How well do first-principles methods describe NiNb3S6 (P6322)?

Density. In the lab it is 5.15 g/cm³ (X-ray). Calculations give 5.04 g/cm³ with r²SCAN, 5.06 g/cm³ with PBE and 5.13 g/cm³ with r²SCAN+rVV10.

Lattice constant c. Experiment gives 11.897 Å (powder X-ray diffraction), 11.866 Å (single crystal, 294 K, synchrotron single-crystal X-ray diffraction) and 11.886 Å (diffraction). Calculations give 11.97 Å with r²SCAN.

Lattice constant a. In the lab it is 5.758 Å (powder X-ray diffraction). Calculations give 5.801 Å with r²SCAN.

Band gap. Experiment gives 0 eV (metallic, no gap). Calculations give 0.00 eV with PBE, 0.00 eV with r²SCAN, 0.00 eV with r²SCAN+rVV10 and 0.00 eV with HSE06.

Volume. Measurements give 17.12 Å³/atom (diffraction). Calculations give 17.37 Å³/atom with PBE, 17.16 Å³/atom with r²SCAN+rVV10 and 17.44 Å³/atom with r²SCAN.